DFT-r2SCAN run on Be₄CdSe₅ [P3m1] finished: average volume per atom = 19.3 Å^3/atom
DFT-PBEsol run on chalcopyrite AgGaSe2 [I-42d], at 1 GPa finished: average volume per atom = 23.9 Å^3/atom; vs measured: AgGaSe2 (I-42d) at ambient pressure: volume 24.26 Å³/atom (diffraction)
TASK run on AlO [Imm2], biaxially strained by -3% in the (010) plane, cell otherwise fixed finished: hole effective mass m_h* harmonically averaged over directions = 0.982 mₑ
PET-OMat-S (machine-learned potential) run on ScAgZn₆ [Cmmm], Cmmm ordering finished: transverse wave speed c_T in a polycrystalline solid = 1.767 km s⁻¹, elastic-constant Debye temperature T_D = 233.1 K